Computed values

When Al substituting for Ge in Ge2SiN4 in I-42d (12.5% Al) is calculated with DFT (PBEsol), the calculated widest gap near the Fermi level is 2.534 eV and the calculated gap between filled and empty levels is 0.000 eV.
We ran B3LYP on a neutral Fe self-interstitial (Fe_i) in Fr2NaFeCl6 in Fm-3m, cubic (30-atom host supercell) (remark: doubtful) and found that its calculated widest gap near the Fermi level is 1.505 eV.
When N at the O position (N_O) (site 1 of 6) in WMoO6 in Pm, monoclinic (on 1 of 24 sublattice sites) is calculated with DFT-LDA (remark: doubtful), the calculated widest gap near the Fermi level is 0.552 eV.
As measured, In0.8Ga0.2As (alloy, zinc blende, F-43m) has a band gap of 0.56 eV (film, 77 K, photoluminescence). When a neutral vacancy on the As sublattice (V_As) (site 1 of 3) in In4GaAs5 in I-4m2, tetragonal (30-atom host supercell) is calculated with r2SCAN meta-GGA, the calculated widest gap near the Fermi level is 0.476 eV and the calculated gap between filled and empty levels is 0.000 eV.